DFT results

* lithium tantalum bismuth oxide (Li2TaBiO6) (space group R3), +1.5% (0001) biaxial strain, out-of-plane dimension fixed: DFT-r2SCAN min. optical phonon freq. at Γ (imag. as negative) 150.2 cm^-1, ε∞ (isotropic average) 5.397, mean long-wavelength refractive index 2.323, optical anisotropy Δn (ne − no) 0.077
* WRuCu2 intermetallic (space group Amm2): rev-vdW-DF2 volume 13.2 Å³ per atom
* Ga4N3As (space group P3m1), +1.5% (10-10) biaxial strain: HSE12 theoretical Eg 0.00 eV
* cadmium mercury zinc selenide (Cd2Hg2ZnSe5) (space group Cm), in the Cd2Hg2ZnS5 lattice: DFT-HSE06 theoretical Eg 1.14 eV
* PtPd2Zn intermetallic (space group Pmmm): DFT-r2SCAN ρ_calc 13.46 g/cm3, mean distance to the closest neighbouring atom 2.743 Å, a-axis lattice constant 3.876 Å, length of lattice vector b 3.881 Å, unit-cell parameter c 3.882 Å, average Zn-site bond length (12 nearest neighbors) 2.743 Å
* palladium indium germanide (Pd3In2Ge) (space group P6/mmm): MACE-MPA-0 (machine-learned potential) volume 20.3 Å³ per atom
* vanadium iron antimonide (VFeSb) (space group P6_3/mmc): HISS theoretical Eg 0.00 eV
* ZrTi2PdO (space group I4/mcm): DFT-r2SCAN ab-plane electron-phonon resistivity at 300 K 67.14 micro-ohm cm, phonon-limited resistivity along the c axis at 300 K 60.70 micro-ohm cm, λe-ph 0.582, electron mean free path at 300 K 2.560 nm
* indium aluminum nitride (In4AlN5) (space group Imm2): DFT-PBEsol (remark: without LO-TO splitting) top zone-centre optical mode 664 cm^-1
* CdBe4S2Se3 (space group Imm2): DFT-PBEsol min. optical phonon freq. at Γ (imag. as negative) 48.73 cm^-1
* FeV (space group Pm-3m), -3% biaxial strain in the (001) plane: PET-OMat-S (machine-learned potential) volume 11.7 Å³ per atom; vs measured: unstrained FeV (Pm-3m): volume = 12.32 Å³/atom (diffraction)
* ScTa3Ag4 intermetallic (space group I4mm): DFT-r2SCAN ρ_calc 11.81 g/cm3, mean distance to the closest neighbouring atom 2.814 Å, a-axis lattice constant 4.758 Å, unit-cell parameter c 12.66 Å, average Ta-site bond length (14 nearest neighbors) 3.058 Å